Computed values

## MnNi₃ intermetallic (P4/mmm, No. 123), -0.8% axial strain in the [001] direction
MEAM (force field) results
volume: 11.3 Å³ per atom
expt.: unstrained MnNi3 (Pm-3m): volume 11.60 Å³/atom (diffraction)

## Co2NiPAs2 (Cmc21)
PBE results
energy of formation: -0.40 eV per atom

## Ge1 S1, 2D slab, biaxial strain ε∥ = +2.4%
r2SCAN results
ionization potential: 5.39 eV

## beta-Zn₂V₂O₇, -3.6% axial strain in the [100] direction
LDA results
remark: doubtful
hole mass (harmonic mean over directions): 3.095 m_e